Simulation summary

compound & space group & case & theory & remark & result & measured \\
\hline
rhombohedral PdCu3 & R-3m & - & hybrid DFT (HSE06) & - & N(E) within ~0.4 eV of EF 0.245 states/eV per atom & - \\
rhombohedral ordered Ga0.4Al0.2In0.4As & R3m & cell parameters taken from Ga2AlIn2Sb5 & hybrid DFT (HSE06) & - & calculated band gap 0.00 eV & - \\
HBr phase III & Cmc2_1 & pressurized to 1.5 GPa & rVV10 & - & volume 19.0 Å^3/atom & HBr (Cmc21) at ambient pressure: volume = 23.36 Å³/atom (diffraction) \\
orthorhombic ordered Sr0.5Ca0.5HfO3 & Imm2 & - & evGW0@r²SCAN & - & calculated band gap 6.30 eV & - \\
BC8 Si & - & (001)-plane biaxial strain: -1% & DFT-PBEsol & metallic, and in good metals electrons carry most of the heat; the lattice part leaves out scattering by electrons, so may be too high & lowest zone-center optical phonon frequency (negative if imaginary) 144.4 1/cm; κl,avg (300 K) 9.845 W/m·K; lattice thermal conductivity (κxx + κyy + κzz)/3 at 300 K with one isotope per element 9.940 W/m·K & unstrained Si (Ia-3): thermal conductivity = 20 W/(m K) (polycrystal, 300 K, measured total) \\
orthorhombic ordered Hg0.5Zn0.5S & Pmc2_1 & - & DFT (r2SCAN) & without LO-TO splitting & highest-frequency Γ mode without LO–TO splitting 323 1/cm & - \\
orthorhombic LaGeN2F & Cmcm & -1.6% uniaxial strain parallel to [100] & hybrid DFT (HSE06) & - & volume 15.6 Å^3/atom & - \\
trigonal SrPbSO6 & P312 & - & DFT (r2SCAN) & - & E_f -1.44 eV per atom & - \\
triclinic ordered HfTeSe2.5S1.5 & P1 & - & SevenNet-l3i5+D3(BJ) (machine-learned potential) & - & volume 24.5 Å^3/atom & - \\
Ag2Cu3Al2 & C2/m & -2% uniaxial strain along [001] & optB88-vdW & - & N(E) within ~0.2 eV of EF 0.262 states/eV per atom & - \\
orthorhombic CoPtFe & Imm2 & - & DFT-PBEsol & - & N(E) within ~0.2 eV of EF 1.118 states/eV per atom; average electron speed at the Fermi level 2.749 10⁵ m/s; spin polarization near the Fermi level -61.06 %; polycrystalline shear modulus in the Voigt-Reuss-Hill approximation 84.71 GPa; VRH Young's modulus 226.3 GPa; maximum site-projected spin moment 2.746 μB & - \\
FrPtH2 & Cmcm & - & OFR2 & doubtful: the k-mesh, or the interpolation on it, may be too coarse & N(E) within ~0.2 eV of EF 0.148 states/eV per atom & - \\
B4P2BiSb & P-4m2 & - & optB86b-vdW & without LO-TO splitting & highest-frequency Γ mode without LO–TO splitting 689 1/cm & - \\
Be2TeS & P2/m & - & HSE06+D3 & - & maximum phonon frequency at Γ (simulation cell) 622.9 1/cm; mixing energy relative to BeTe and BeS in the R-3m structure 40.88 meV per atom & - \\
Cs3At2IBr3Cl3 & Cm & - & AM05 & doubtful & directionally averaged hole effective mass (harmonic mean) 1.401 m₀ & - \\
AuO2F6 & P-1 & at 1 GPa & vdW-DF-C09 & - & maximum site-projected spin moment 0.502 μB & - \\
rhombohedral ordered Cs1.5Na1.5As & R-3m & - & DFT (r2SCAN) & - & electron band mass 0.18 m₀ & - \\
wolframite InTaO4 & P2/c & -1% biaxial strain in the (001) plane & hybrid DFT (HSE06) & - & calculated band gap 5.41 eV & - \\
tetragonal Sc3ZrSn2 & P-4m2 & - & DFT (r2SCAN) & - & lattice parameter a 4.260 angstrom; lattice parameter c 7.848 angstrom; density 5.403 g cm⁻³; mean nearest-neighbor separation 3.007 angstrom & - \\
tetragonal LaRuNiP2 & I-4m2 & - & hybrid DFT (HSE06) & - & E_f -1.08 eV per atom & - \\
rhombohedral Ba2AgCu & R3m & - & MACE-MPA-0 (machine-learned potential) & - & lowest zone-center optical phonon frequency (negative if imaginary) 49.81 1/cm & - \\
hexagonal Ti3C2Ge & P6_3/mmc & - & DFT (r2SCAN) & - & N(E) within ~0.4 eV of EF 0.310 states/eV per atom & - \\
monoclinic ordered Ag2TiSe0.5S0.5Te2 & Cm & - & r²SCAN+SOC & - & volume 28.6 Å^3/atom & - \\
tetragonal Ti4AgAl5 & P4/mmm & - & PET-OMat-S (machine-learned potential) & - & volume 16.3 Å^3/atom & - \\